{"formula": "ScMgSe2", "sg": "R-3m, no. 166", "xc": "r2SCAN meta-GGA", "density of electronic states at ε_F [per eV per atom]": 0.52}
{"formula": "ZnPuF6·3H2O", "sg": "P-1, no. 2", "xc": "r2SCAN+U", "V/N [Å^3/atom]": 9.7}
{"formula": "LiFr2PS4", "sg": "Fddd, no. 70", "xc": "r2SCAN + SOC", "valence-band spin splitting [meV]": 0.00, "VB spin-splitting coefficient α [eV Å]": 0.00, "conduction-band spin splitting [meV]": 0.00, "spin-splitting parameter α of the conduction band [eV Å]": 0.00}
{"formula": "HT-clinoenstatite magnesium metasilicate", "observed": "MgSiO3 (enstatite, Pbca): band gap 8.8 eV (300 K, normal-incidence specular reflectance)", "xc": "HSE06 hybrid DFT", "theoretical band gap [eV]": 6.58}
{"formula": "tetragonal CsN3", "sg": "I4/mcm", "observed": "density 3.5 g/cm³ (approximate), bulk modulus 18 GPa (powder, 295 K, synchrotron XRD in a diamond anvil cell)", "xc": "r2SCAN meta-GGA", "modulus of elasticity in shear [GPa]": 6.3, "Young's modulus of elasticity [GPa]": 17.0, "Poisson's ratio": 0.34, "density ρ [g/cm3]": 3.32, "bulk modulus of elasticity [GPa]": 17.8, "universal anisotropic index": 0.23}
{"formula": "Ce2SrK3S6", "sg": "C2/m, no. 12", "xc": "r2SCAN+rVV10", "density of electronic states at ε_F [per eV per atom]": 0.90}
{"formula": "Co3Ni", "sg": "P4/mmm", "xc": "r2SCAN meta-GGA", "plasma energy [eV]": 7.23, "rms Fermi velocity ⟨v_F²⟩^(1/2) [×10⁵ m/s]": 5.50, "interconnect figure of merit ρλ [×10⁻¹⁶ Ω m²]": 6.73, "minimum plasma frequency [eV]": 7.18, "largest principal plasma frequency [eV]": 7.25, "resistivity × MFP along the best axis [×10⁻¹⁶ Ω m²]": 6.40}
{"formula": "Mo13O33", "sg": "P1, no. 1", "xc": "r2SCAN+U", "theoretical band gap [eV]": 0.53}